DFT results

CuPdTi4 (#65)
functional: DFT-r2SCAN
volume: 15.7 Å³/atom

CuCo4Nb (#216)
functional: WC
volume: 11.7 Å³/atom

BeMgCa2Sb2H2 (#156), 2/2 superlattice
functional: BLYP
remark: doubtful: it includes the strain energy of another functional's geometry
formation energy: -0.57 eV/atom

Sr2Ag2PBi (#156)
functional: PET-MAD-S 1.6 (machine-learned potential)
formation energy: -0.75 eV/atom

ScSe2 (#129)
functional: MS0
calculated band gap: 0.00 eV

AlWTa2 (#123)
functional: PET-MAD-S 1.6 (machine-learned potential)
volume: 16.7 Å³/atom

SnAsSe3, freestanding sheet, two monolayers in the same orientation, selenium above selenium
functional: r2SCAN+D3(BJ)
density of states within about 0.2 eV of the Fermi level: 0.489 states/eV per atom
binding energy of the two layers: 0.225 J/m²

RuC2 (#59)
functional: PBEsol+DMFT
calculated band gap: 0.00 eV

SnAu3 (#44)
functional: rev-vdW-DF2
remark: doubtful: it includes the strain energy of another functional's geometry
formation energy: -0.03 eV/atom

CrMnB4 (#191), 2/2 superlattice
functional: DFT-r2SCAN
remark: doubtful
shear modulus (Hill average): 171.9 GPa
Young's modulus (Hill average): 407.6 GPa
elastic constant C11: 589.1 GPa
elastic constant C12: 136.3 GPa
elastic constant C13: 74.54 GPa
elastic constant C33: 309.2 GPa

In2Sc6CN (#123), 1/1 superlattice
functional: MACE-MPA-0 (machine-learned potential)
formation energy: -0.92 eV/atom

Ni2Rh4WTa (#38), 3/3 superlattice
functional: DFT-r2SCAN
mean distance from W to its 12 nearest neighbours: 2.666 Å

PuRh3B2 (P6/mmm)
functional: DFT-PBEsol
magnetic moment: 0.90 μB/atom

antiperovskite SnSr3O
functional: DFT-r2SCAN
lattice constant a: 5.147 Å
density: 4.842 g/cm³
mean distance to the nearest neighbour: 2.787 Å
mean distance from Sn to its 12 nearest neighbours: 3.639 Å
measured: a = 5.139 Å (cubic antiperovskite, single crystal, literature diffraction value), density 4.78 g/cm³ (perovskite type)

SnRhS (#14)
functional: DFT-r2SCAN
formation energy: -0.61 eV/atom

AuCuAgI2Br2 (#81), 2/2 superlattice
functional: WC
formation energy: -0.25 eV/atom

MgAsP (#21), 2/2 superlattice
functional: SG4
formation energy: -0.29 eV/atom

NiCoPt2Pd2 (#99), 1/1 superlattice
functional: optB88-vdW+SOC
density of states within about 0.4 eV of the Fermi level: 1.284 states/eV per atom
largest spin moment on one atom: 1.961 μB
largest orbital moment on one atom, in size: 0.096 μB

Sc2SeSF2 (P4mm), 1 + 1 superlattice
functional: DFT (LDA)
hole mass (harmonic mean over directions): 0.479 m_e

Ca6SiGeO2 (P4/mmm), 2 + 2 superlattice
functional: MS1
volume: 21.4 Å³/atom

Zn2Ru4VNb (#123), 1/1 superlattice
functional: DFT-PBEsol
volume: 13.7 Å³/atom

RuCoFeGe (#166), 2/2 superlattice
functional: DFT-PBEsol
formation energy: -0.14 eV/atom

AgCuRu2Mg4 (#123), 1/1 superlattice
functional: DFT-HSE06
elastic constant C33: 154.9 GPa
elastic constant C44: 74.57 GPa
Poisson's ratio (Hill average): 0.259
longitudinal speed of sound in a polycrystal: 5.344 km/s
transverse speed of sound in a polycrystal: 3.049 km/s
elastic Debye temperature: 404.5 K

Ga3Cu2Sc (#191)
functional: DFT-r2SCAN
formation energy: -0.31 eV/atom

Cd4CoCu3 (P4/mmm)
functional: DFT (LDA)
volume: 14.4 Å³/atom

Pt2TiSe6 (#148)
functional: rev-vdW-DF2
formation energy: -0.56 eV/atom

TiAlRu (Pmmm), 1 + 1 superlattice
functional: MS-PBEl
formation energy: -0.56 eV/atom

Ni2ZrSi2 (#139)
functional: DFT-PBEsol
formation energy: -0.90 eV/atom

InNi2CoSb (#187)
functional: GAM
density of states within about 0.4 eV of the Fermi level: 0.839 states/eV per atom

CuAg (#166)
functional: WC
density of states within about 0.4 eV of the Fermi level: 0.287 states/eV per atom

Mg2SrBaP2H2 (#156), 1/1 superlattice
functional: DFT-PBEsol
volume: 19.2 Å³/atom

NaSbSe2 (#166)
functional: LAK
calculated band gap: 1.15 eV
measured: NaSbSe2 (Fm-3m): band gap 1.3 eV (298 K, approximate)